GGA-PBE run on δ-AuSn finished: volume = 24 Å³/atom; vs lab value: volume = 22.35 Å³/atom (diffraction)
SCAN run on cubic BAs (space group F-43m), +1.5% uniaxial strain along [111] finished: volume = 14 Å³/atom; vs lab value: unstrained BAs (F-43m): volume = 13.63 Å³/atom (diffraction)
PET-OMat-S (machine-learned potential) run on Ti2Ga (space group P63/mmc) finished: volume = 16 Å³/atom; vs lab value: volume = 16.15 Å³/atom (diffraction)
DFT-LDA run on VZn3 (space group Pm-3m), at 8 GPa finished: volume = 12 Å³/atom; vs lab value: VZn3 (Pm-3m) at ambient pressure: volume = 14.24 Å³/atom (diffraction)
PET-OMAD-S (machine-learned potential) run on cubic Li₈SeS₃ (space group Pm-3m) finished: volume = 16 Å³/atom
GGA-PBEsol run on Ag finished: volume = 17 Å³/atom; vs lab value: volume = 17.06 Å³/atom (diffraction)
PET-MAD-S 1.6 (machine-learned potential) run on tetragonal Ga₂AlAs₃ (space group I-4m2), under uniaxial strain of +1.5% in the [100] direction finished: volume = 23 Å³/atom
EAM (force field) run on monoclinic WMo₃ (space group P2/m) finished: volume = 16 Å³/atom